Ti$_4$GaN$_2$S (space group P-6m2, no. 187) by r2SCAN -> intrinsic resistivity at 300 K 33.4 micro-ohm cm
Ru2AuAl3 (space group P4/mmm), on the lattice of Ru2CuAl3 by r2SCAN -> intrinsic resistivity at 300 K 5.2 micro-ohm cm
CaLaS2 (space group R-3m) by r2SCAN -> intrinsic resistivity at 300 K 35.8 micro-ohm cm
BaPd2Al3 (space group P6/mmm), on the lattice of BaCu2Al3 by r2SCAN -> intrinsic resistivity at 300 K 33.6 micro-ohm cm
Ta$_4$CuGa (space group I422, no. 97) by r2SCAN -> intrinsic resistivity at 300 K 61.5 micro-ohm cm
MoAl (space group P4/nmm, no. 129) by r2SCAN -> intrinsic resistivity at 300 K 14.6 micro-ohm cm
SrAu$_2$Zn (space group R-3m, no. 166) by PBEsol -> intrinsic resistivity at 300 K 11.5 micro-ohm cm
Pd$_2$Si (space group R-3m, no. 166) by PBEsol -> intrinsic resistivity at 300 K 6.9 micro-ohm cm [expt.: Pd2Si (P-62m): resistivity 30 μΩ cm]
CuNi2Si (space group I4/mcm), on the lattice of PtNi2Si by r2SCAN -> intrinsic resistivity at 300 K 17.6 micro-ohm cm
Ag$_3$Al$_5$ (space group Cmm2, no. 35) by PBEsol -> intrinsic resistivity at 300 K 7.8 micro-ohm cm
SrZn2Ge2 (space group C2/m) by r2SCAN (remark: doubtful) -> intrinsic resistivity at 300 K 59.0 micro-ohm cm [expt.: SrZn2Ge2 (I4/mmm): resistivity 53.6 μΩ cm (single crystal, in the basal plane, 295 K, four-probe)]
B8 AlAs by PBEsol -> intrinsic resistivity at 300 K 35.3 micro-ohm cm
Pt$_4$GaSn (space group P4/mmm, no. 123) by PBEsol -> intrinsic resistivity at 300 K 5.0 micro-ohm cm
Ta$_3$Ru (space group Fm-3m, no. 225) by r2SCAN -> intrinsic resistivity at 300 K 9.4 micro-ohm cm
Rh (space group R-3m, no. 166) by PBEsol -> intrinsic resistivity at 300 K 8.5 micro-ohm cm [expt.: Rh (fcc, Fm-3m): resistivity 4.33 μΩ cm (273.15 K, ideal resistivity, impurity part subtracted)]
HfVC (space group Fmmm) by PBEsol -> intrinsic resistivity at 300 K 40.4 micro-ohm cm
Sc$_3$LiIn$_3$Si$_2$ (space group P-62m, no. 189) by PBEsol -> intrinsic resistivity at 300 K 37.7 micro-ohm cm
NbMoAgAl$_5$ (space group Pmm2, no. 25) by PBEsol -> intrinsic resistivity at 300 K 42.0 micro-ohm cm
RhPt$_3$ (space group P4/mmm, no. 123) by r2SCAN -> intrinsic resistivity at 300 K 12.4 micro-ohm cm
Mg2Ge (space group P-62m) by PBEsol -> intrinsic resistivity at 300 K 40.3 micro-ohm cm
Y$_3$IrAg$_2$ (space group P-3m1, no. 164) by r2SCAN -> intrinsic resistivity at 300 K 20.3 micro-ohm cm
Sc$_2$MoB$_6$ (space group P6/mmm, no. 191) by PBEsol -> intrinsic resistivity at 300 K 12.2 micro-ohm cm
LiNiP (space group P4/nmm), on the lattice of RhNiP by r2SCAN -> intrinsic resistivity at 300 K 22.4 micro-ohm cm
ZrInAl2 (space group P4/mmm) by PBEsol -> intrinsic resistivity at 300 K 14.8 micro-ohm cm
HfCdZn (space group P4/nmm) by r2SCAN -> intrinsic resistivity at 300 K 33.9 micro-ohm cm
TaMo$_3$CN (space group Imm2, no. 44) by r2SCAN -> intrinsic resistivity at 300 K 35.1 micro-ohm cm
MoTa$_3$Nb$_2$C$_3$ (space group P3m1, no. 156) by r2SCAN -> intrinsic resistivity at 300 K 19.2 micro-ohm cm
LaCu$_4$In (space group Cmmm, no. 65) by r2SCAN -> intrinsic resistivity at 300 K 21.2 micro-ohm cm
PdNiB$_2$ (space group Pmn2$_1$, no. 31) by PBEsol -> intrinsic resistivity at 300 K 25.9 micro-ohm cm
HfTaAlC (space group P-6m2, no. 187) by PBEsol -> intrinsic resistivity at 300 K 26.2 micro-ohm cm
Y$_3$PSe$_2$ (space group P-3m1, no. 164) by PBEsol -> intrinsic resistivity at 300 K 22.0 micro-ohm cm
AgScZr$_2$ (space group P4mm, no. 99) by r2SCAN -> intrinsic resistivity at 300 K 97.5 micro-ohm cm